First-principles data

trigonal ordered Ga₀.₅Al₀.₅Sb (P3m1), (112̄0) biaxial strain, ε = -4.5% by LDA => energy relative to the unstrained cell 42.25 meV/atom, mean in-plane stress, positive in tension -5.163 GPa
tetragonal Ni₂Tc₂O₇ (I4₁/amd) by PBE+U => volume 11.3 Å³ per atom
hexagonal HfWN₂ (P6̄) by GGA-PBEsol => bulk modulus 305 GPa
orthorhombic MgCdZn₂O₄ (Amm2), under uniaxial strain of +2% in the [100] direction by PBE0@PBE => calculated smallest direct gap 2.985 eV
body-centered cubic V by CHGNet 0.3.0 (machine-learned potential) => bulk modulus 161 GPa [expt.: bulk modulus = 160 GPa (bcc)]
Mo6AlIn (Pm-3) by GGA-PBE => volume 16.1 Å³ per atom
YLuCl6, sheet, +0.75% biaxial strain in its plane by PET-OMat-S (machine-learned potential) (remark: without LO-TO splitting) => top optical phonon 277 cm⁻¹
hexagonal Ni₂CoPd (P6̄m2) by LDA => density of states within about 0.2 eV of the Fermi level 1.327 states/eV per atom, mean Fermi velocity 2.610 10⁵ m/s, spin polarisation near the Fermi level -70.67 %, largest spin moment on one atom 1.792 μB
tetragonal CePd₂Ga₂ (P4/nmm), (110) biaxial strain, ε = +0.75% by GGA-PBEsol => net moment 0.14 μB per atom
orthorhombic FeB₄ (Pnnm), (100) biaxial strain, ε = -0.8% by LDA => volume 6.8 Å³ per atom [expt.: unstrained FeB4 (Pnnm): volume = 7.28 Å³/atom (diffraction)]
tetragonal YIn₄N₅ (I4/m) by PET-OMAD-S+D3(BJ) (machine-learned potential) => bulk modulus 176 GPa
CuAu-ordered Ga2PAs (P-4m2) by GGA-PBEsol => mean electron mass 0.07 electron masses
orthorhombic Ni₂InSb (Immm) by PET-OMat-S (machine-learned potential) (remark: without LO-TO splitting) => top optical phonon 144 cm⁻¹
tetragonal ZnSnO₂ (P4mm) by PBE+D3(BJ) (remark: doubtful) => hole mass (harmonic mean over directions) 1.094 m_e
Pt, (001) biaxial strain, ε = -1.5% by GGA-PBE => calculated band gap 0.00 eV [expt.: unstrained Pt (Fm-3m): band gap = 0 eV (a metal, no gap)]
Sn2GeSi (P3m1), at 3 GPa by PET-OMat-S (machine-learned potential) (remark: without LO-TO splitting) => top optical phonon 341 cm⁻¹